Computed values

Na₃LiO₂ (#224) by mBJ (remark: doubtful) => harmonic mean of the directional hole effective masses 3.247 m_e
Rb₄F₂BrCl (#83) by revPBE+D3(BJ) (remark: doubtful) => harmonic mean of the directional hole effective masses 1.366 m_e
CdGeBr₄Cl₂, two-dimensional structure by optB88-vdW (remark: doubtful) => harmonic mean of the directional hole effective masses 2.107 m_e
Na₂Li₄CdCl₈ (#139) by PBEsol+D3(BJ) (remark: doubtful) => harmonic mean of the directional hole effective masses 1.492 m_e
SrPbZrHfO₆ (#82) by mBJ (remark: doubtful) => harmonic mean of the directional hole effective masses 1.652 m_e
RbPb₂AsBr₂ (#187) by DFT (r2SCAN) => harmonic mean of the directional hole effective masses 0.454 m_e
diantimony triselenide (#62), two-dimensional structure, 2-layer stack by RPBE+D3 => harmonic mean of the directional hole effective masses 0.671 m_e
Al6AsPN4 (Cm) by BLYP => harmonic mean of the directional hole effective masses 1.043 m_e
Hf₃S₄Se₂ (#8), two-dimensional structure, 1L by DFT (r2SCAN) => harmonic mean of the directional hole effective masses 0.234 m_e
InBr3 (C2/m) by DFT (LDA) => harmonic mean of the directional hole effective masses 1.514 m_e
Ag2Nb2N3F3 (C2) by DFT-PBEsol (remark: doubtful) => harmonic mean of the directional hole effective masses 0.791 m_e
W₂SSe₃ (#26), two-dimensional structure, 1L by optB88-vdW => harmonic mean of the directional hole effective masses 0.444 m_e
B₃P₂As (#119) by DFT (LDA) => harmonic mean of the directional hole effective masses 0.265 m_e
δ-gallium monoselenide by r²SCAN+D3(BJ) => harmonic mean of the directional hole effective masses 0.309 m_e; vs measured: GaSe (P63mc): hole mass = 1.33 m_e (film, 2 layers, in the basal plane, room-temperature ARPES)
SrCdF₄ (#123) by vdW-DF => harmonic mean of the directional hole effective masses 2.198 m_e
Pb5S4Se (Immm) by DFT-PBE (remark: doubtful) => harmonic mean of the directional hole effective masses 0.144 m_e
BiNbO4 (I41/amd) by WC => harmonic mean of the directional hole effective masses 0.630 m_e
ZrTiN₂Cl₂ (#25) by PBE+D3(BJ) (remark: doubtful) => harmonic mean of the directional hole effective masses 0.476 m_e
Li₂GeSe₃ (#9) by DFT-PBE => harmonic mean of the directional hole effective masses 0.575 m_e
Sn₈Se₃S₅ (#8) by rev-vdW-DF2 => harmonic mean of the directional hole effective masses 0.336 m_e, energy relative to the composition-weighted average of SnS and SnSe in their Pnma forms 6.663 meV per atom
Na2Ba6BiSbO12 (R-3) by DFT-PBEsol => harmonic mean of the directional hole effective masses 2.263 m_e
Hf₂ZrSi₃N₈ (#1) by DFT (r2SCAN) => harmonic mean of the directional hole effective masses 1.615 m_e
HgZnSSe (#160) by DFT-PBE (remark: doubtful: the gap is so narrow that the bands may be inverted) => harmonic mean of the directional hole effective masses 0.090 m_e
Sn₂S₃Se (#12), two-dimensional structure, 2-layer stack by PBE+D3(BJ) => harmonic mean of the directional hole effective masses 0.359 m_e